According to r2SCAN+rVV10, BaTeS3 (space group Pnma) has a rigidity modulus of 17 GPa and a Young's modulus E of 44 GPa.
At the r2SCAN meta-GGA level, the (150) facet of orthorhombic Cu3Er2RbSe5 (space group Cmcm) shows a surface energy of 0.39 J/m^2.
According to r2SCAN meta-GGA, the (011) facet of orthorhombic Ca23CuO32Sn4 (space group Amm2) has a surface energy of 0.76 J/m^2.
According to r2SCAN meta-GGA, the (104) facet of orthorhombic BBeMo2 (space group Amm2) has a surface energy of 3.48 J/m^2.
At the DFT (PBEsol) level, the (0001) facet of hexagonal DyInPt2 (space group P63/mmc) shows a surface energy of 1.43 J/m^2.
At the HSE06 hybrid DFT level, hexagonal AsKSn (space group P63mc) shows a theoretical minimum vertical gap between the valence and conduction bands of 0.86 eV and a bandgap calculated with spin–orbit coupling (SOC) of 0.79 eV. When AsKSn (P63mc) is measured, the band gap is 0.65 eV (powder, diffuse reflectance).
According to r2SCAN meta-GGA, PbLa2O2 (space group I4/mmm) has a formation energy per atom of -2.76 eV/atom.
According to r2SCAN meta-GGA, tetragonal GeOY (space group P4/nmm) has a {001} Wulff area fraction of 8.1 %.
According to r2SCAN meta-GGA, the (001) facet of monoclinic HfO5Te (space group C2/c) has a surface energy of 1.21 J/m^2.
At the DFT (PBEsol) level, ScGa (space group Cmcm) shows a formation energy per atom of -0.64 eV/atom.
At the r2SCAN meta-GGA level, monoclinic Pt2Sb2SnTe (space group P21) shows a theoretical energy band gap of 0.00 eV.
According to r2SCAN meta-GGA, CaTiSiO5 (space group C2/c) has a crystal density of 3.54 g/cm3, a ΔE vs. competing phases of -28 meV atom⁻¹ and a cohesive energy E_c of 6.51 eV/atom. As measured, it has a density of 3.5 g/cm³ (titanite).
At the r2SCAN meta-GGA level, rhombohedral Ga3Ru4W (space group R-3m) shows a formation energy per atom of -0.34 eV/atom.
At the r2SCAN meta-GGA level, YHfZr2N4 (space group R3m) shows a formation energy per atom of -1.96 eV/atom.
According to r2SCAN+rVV10, triclinic Ca35N12Te18W (space group P1) has a crystal density of 4.15 g/cm3, a ΔE vs. competing phases of 75 meV atom⁻¹ and a cohesive energy E_c of 4.36 eV/atom.
According to HSE06 hybrid DFT, orthorhombic Ag2Cs2Te4Zr (space group C222) has a formation energy per atom of -0.95 eV/atom.
At the r2SCAN meta-GGA level, the (100) facet of monoclinic BSe3Tl (space group Cc) shows a surface energy of 0.15 J/m^2.
At the r2SCAN meta-GGA level, the (11-21) facet of hexagonal BNi6Si2 (space group P-62m) (remark: on the NiB side of (11−21), S next to Ni, H to B and Ni) shows a r2SCAN energy of H2S fragments coadsorbed on neighboring sites of -2.00 eV.
According to r2SCAN meta-GGA, a neutral missing N atom (VN) in orthorhombic N4Nb2Sm (space group Cmcm) (N-rich growth conditions) has an E_f of 2.32 eV.
At the r2SCAN meta-GGA level, the (10-1) surface of beta-Sr2SiO4 (space group P21/c) shows a r2SCAN energy change on adsorption of CH4 without dissociation of -0.24 eV.
According to r2SCAN meta-GGA, orthorhombic Al20BiGd11O48 (space group F222) has a formation energy per atom of -3.44 eV/atom.
According to r2SCAN meta-GGA, tetragonal Gd2Hg (space group I4/mmm) has a formation energy per atom of -0.41 eV/atom.
At the RPBE level, the (120) facet of orthorhombic Si2TiZr (space group Pmn21) shows a H adsorption energy (RPBE) of -0.077 eV.
At the the study of doping limits (r2SCAN+rVV10, against HSE06's band edges) level, tetragonal LiO2Sc (space group I41/amd) shows an n-type doping limit below the CBM of 0.198 eV and a p-type doping limit relative to the valence band maximum of 1.29 eV.